formula	space group	theory	remark	formation energy per atom [eV atom⁻¹]	experiment
MnPt2Zn	R-3m	MACE-MPA-0 (machine-learned potential)	-	-0.48	-
In5 S9 Sb1	P31m	rev-vdW-DF2	-	-0.61	-
As1 Bi1 Y2	P4/mmm	DFT (PBEsol)	-	-1.18	-
Mo1 Se6 Ti1 W1	P3m1	DFT (PBEsol)	doubtful: it includes the strain energy of another functional's geometry	-0.74	-
Ba1 Cd1 La2 S5	I4/mcm	vdW-DF-C09	doubtful: it includes the strain energy of another functional's geometry	-2.08	-
lanthanum iron oxide	P4/mbm	r2SCAN meta-GGA	-	-2.70	LaFeO3 (Pnma): formation enthalpy = -1351 kJ/mol (compiled experimental thermochemistry)
C3 Hf1 Ta2 V1	R3m	OFR2	doubtful: it includes the strain energy of another functional's geometry	-0.68	-
H5PCl2	Imm2	r²SCAN+D3(BJ)	-	-0.36	-
Ba3 In4 O9	R32	LAK	doubtful: it includes the strain energy of another functional's geometry	-2.34	-
Ti4AuAsN2	P-6m2	vdW-DF-cx	doubtful: it includes the strain energy of another functional's geometry	-1.44	-
Fe3 Pt1 Si4	R3	r2SCAN meta-GGA	-	-0.31	-
Cu1 In12 Nb8 Ni3	R-3m	BEEF-vdW	-	0.18	-
ordered In0.6Al0.4P	R3m	r2SCAN meta-GGA	-	-0.49	-
Ba2 Ga1 Pd4 Zn3	P-4m2	SevenNet-0 (machine-learned potential)	-	-0.59	-
Ca2 O4 Pt1	Cmmm	DFT-LDA	doubtful: it includes the strain energy of another functional's geometry	-2.34	-
C14H8S2	P21/c	r²SCAN+D3(BJ)	-	-0.02	-